Computed values

selenium (Se) in P3$_1$21, No. 152
functional: PET-MAD-S 1.6+D3(BJ) (machine-learned potential)
remark: doubtful: it relaxed to a cell whose proportions differ from the given one's by over 8%
elastic modulus C$_{44}$: 15.13 GPa
Poisson's ratio ν$_H$ in the Hill approximation: 0.239
measured: C44 = 14.9 GPa (hexagonal, single crystal, 300 K), Poisson's ratio = 0.27

Ga$_2$Li$_2$SSe$_3$ in P3m1, No. 156, on the lattice of In2Ga2SSe3
functional: optB88-vdW
remark: doubtful: the gap is so narrow that the bands may be crossed or inverted
calculated smallest valence-to-conduction band gap at the same k-point: 0.194 eV

bcc tantalum
functional: revPBE
atomic volume: 18.5 Å³ per atom
measured: volume = 18.06 Å³/atom (diffraction)

B$_2$NP in P$\bar{4}$m2, No. 115
functional: DFT (PBE)
atomic volume: 8.8 Å³ per atom

half-Heusler TiPtSn in F-43m
functional: PBE0
calculated smallest valence-to-conduction band gap at the same k-point: 2.823 eV

YInAlN3 in P-3m1, P-3m1 order with 33% unlike pairs
functional: DFT (PBE)
bulk modulus: 176 GPa

C$_5$TaW$_4$ in P$\bar{6}$m2, No. 187, +1.5% biaxial strain in the (0001) plane
functional: DFT (PBE)
calculated electronic band gap: 0.00 eV

lead chloride (PbCl$_2$) in Fm$\bar{3}$m, No. 225
functional: DFT (r2SCAN)
atomic volume: 28.6 Å³ per atom
measured: PbCl2 (Pnma): volume = 25.91 Å³/atom (diffraction)